Computed values

We ran r²SCAN+rVV10 on AlAuTe$_{2}$ (space group No. 2) and found that its volume is 28.9 Å³ per atom. We ran r2SCAN meta-GGA on Zn$_{3}$AuSr$_{2}$ (space group No. 69) and found that its volume is 25.1 Å³ per atom. We ran r2SCAN meta-GGA on Sr3TeO6 (space group R-3) and found that its volume is 15.0 Å³ per atom. When Sr3TeO6 (P-1) is measured, the volume is 14.36 Å³/atom (296 K, diffraction). We ran r2SCAN meta-GGA on AlNi$_{4}$Si$_{3}$ (space group No. 146) and found that its volume is 11.2 Å³ per atom. We ran r2SCAN meta-GGA on GaZn (space group No. 63) and found that its volume is 16.0 Å³ per atom. We ran r2SCAN meta-GGA on Al$_{2}$CaGeO$_{6}$ (space group No. 148) and found that its volume is 11.4 Å³ per atom. We ran r2SCAN meta-GGA on Sn$_{4}$Cu (space group No. 139) and found that its volume is 24.9 Å³ per atom. We ran r²SCAN+U on PdFeTeO$_{6}$ (space group No. 102) and found that its volume is 11.2 Å³ per atom.